tetragonal ordered Cd0.25Hg0.75Se (I-42m)
functional: PET-OMat-S (machine-learned potential)
volume: 30.6 Å³/atom

orthorhombic Mo2RuNi (Pmm2)
functional: GGA-PBEsol
volume: 13.6 Å³/atom

rhombohedral Mg2Zn3SSe4 (R3m)
functional: HSE
volume: 23.7 Å³/atom

rhombohedral Al4C3, +1% biaxial strain in the (10-10) plane
functional: PET-OMAD-S (machine-learned potential)
volume: 11.7 Å³/atom
lab value: unstrained Al4C3 (R-3m): volume = 11.42 Å³/atom (diffraction)

monoclinic Sr2ZrTiO6 (C2/m), +1.6% biaxial strain in the (001) plane
functional: MACE-MPA-0+D3(BJ) (machine-learned potential)
volume: 13.3 Å³/atom

Ir2NiPt2 (R-3m)
functional: r²SCAN
volume: 14.1 Å³/atom

cubic Cs2RbPF6 (Fm-3m)
functional: GGA-PBEsol
volume: 19.9 Å³/atom

cubic ZrCoNiZn (F-43m), +1% uniaxial strain along [111]
functional: HSE
volume: 13.7 Å³/atom

monoclinic GaNbO4 (C2/m), +0.75% biaxial strain in the (001) plane
functional: r2SCAN+D3(BJ)-ATM
volume: 12.5 Å³/atom
lab value: unstrained GaNbO4 (C2): volume = 12.59 Å³/atom (diffraction)

W (Pm-3n), -1.5% biaxial strain in the (001) plane
functional: GFN1-xTB (tight binding)
volume: 17.3 Å³/atom
lab value: unstrained W (Pm-3n): volume = 16.42 Å³/atom (diffraction)

cubic MgTe (F-43m)
functional: PET-OMat-S (machine-learned potential)
volume: 34.5 Å³/atom
lab value: MgTe (P63mc): volume = 33.00 Å³/atom (diffraction)

trigonal ordered InP0.5As0.5 (P3m1)
functional: SevenNet-0 (machine-learned potential)
volume: 27.8 Å³/atom

triclinic TiMo5 (P-1)
functional: HSE
volume: 15.4 Å³/atom

cubic Li2CdIn (F-43m)
functional: LDA
volume: 17.6 Å³/atom

rhombohedral ordered HgSe0.8Te0.2 (R3m), +2.4% uniaxial strain along [0001]
functional: Stillinger-Weber (force field)
volume: 29.4 Å³/atom

tetragonal Sc3Rh2Ag (P4/mmm)
functional: r2SCAN+rVV10
volume: 17.6 Å³/atom

tetragonal InGa2Al3P6 (P-4m2)
functional: r²SCAN
volume: 21.2 Å³/atom

VRhSb (F-43m), at 5 GPa
functional: TM
volume: 17.6 Å³/atom

monoclinic K6Zn3O (C2/m)
functional: GGA-PBEsol
volume: 34.6 Å³/atom

MgCd2Be2Te5 (I-4m2)
functional: HISS
volume: 29.1 Å³/atom

trigonal NiPd2In3 (P-3m1)
functional: HSE
volume: 16.8 Å³/atom

ZnSiO3 ilmenite
functional: LAK
volume: 9.2 Å³/atom
lab value: ZnSiO3 (C2/c): volume = 11.05 Å³/atom (diffraction)

In2AlBAs4 (Amm2)
functional: LDA
volume: 22.3 Å³/atom

tetragonal Y3ZnAl2 (P4/mmm)
functional: r2SCAN+rVV10+SOC
volume: 22.9 Å³/atom

monoclinic BaLaNO (Cm)
functional: vdW-DF2
volume: 21.4 Å³/atom

cubic SrHg3F8 (Pm-3m)
functional: GGA-PBEsol
volume: 14.7 Å³/atom

orthorhombic AuAg3 (Fmmm)
functional: BEEF-vdW
volume: 18.6 Å³/atom

trigonal YZr2N3 (P-3m1)
functional: HISS
volume: 12.5 Å³/atom

Nb8Ag (I4/mmm), +1% biaxial strain in the (001) plane
functional: GGA-PBEsol
volume: 17.7 Å³/atom

hexagonal Zr3CoNi2Ga3 (P-62m)
functional: BEEF-vdW
volume: 15.9 Å³/atom

tetragonal SrMgAl (P4/nmm)
functional: rev-vdW-DF2
volume: 29.0 Å³/atom

cubic Cu2Sn (Fd-3m)
functional: LDA
volume: 14.8 Å³/atom